Crystal & Space group & System & Functional & Curie temperature from the magnetic force theorem [K] & lab value \\
\hline
Fe$_{7}$P & Im$\bar{3}$m, no. 229 & transition: Curie & PBE force theorem, Monte Carlo & 1018 & - \\
Co$_{4}$LaMg & F$\bar{4}$3m, no. 216 & transition: Curie & PBE force theorem, Monte Carlo & 554 & - \\
double perovskite Ca$_{2}$FeO$_{6}$Os & P2$_{1}$/c, no. 14 & transition: Curie & PBE force theorem, Monte Carlo & 506 & Curie temperature = 320 K \\
GaGeMn$_{2}$Ni$_{4}$ & R$\bar{3}$m, no. 166 & transition: Curie & PBE force theorem, Monte Carlo & 492 & - \\